First-principles data

With SevenNet-0 (machine-learned potential), we obtain for Rh in Fm-3m (+1% biaxial strain in the (110) plane) a volume of 14 Å³/atom. In the lab, unstrained Rh (Fm-3m) shows a volume of 13.75 Å³/atom (diffraction).
With LDA, we obtain for HfTi2N3 in #12 ((010) plane strained biaxially by -0.5%) a density of states within about 0.4 eV of the Fermi level of 0.370 states/eV per atom, an energy relative to the unstrained cell of 1.097 meV/atom and a mean in-plane stress, positive in tension of -3.720 GPa.
Calculations on cinnabar-type HgSe in P3221 with LDA yield a hole mass (harmonic mean over directions) of 0.831 m_e. When HgSe (zinc blende, F-43m) is measured, the hole mass is 0.78 m_e (single value).
With r²SCAN, we obtain for NiAg2Cu4 in #160 a magnetic moment of 0.1 μB/atom.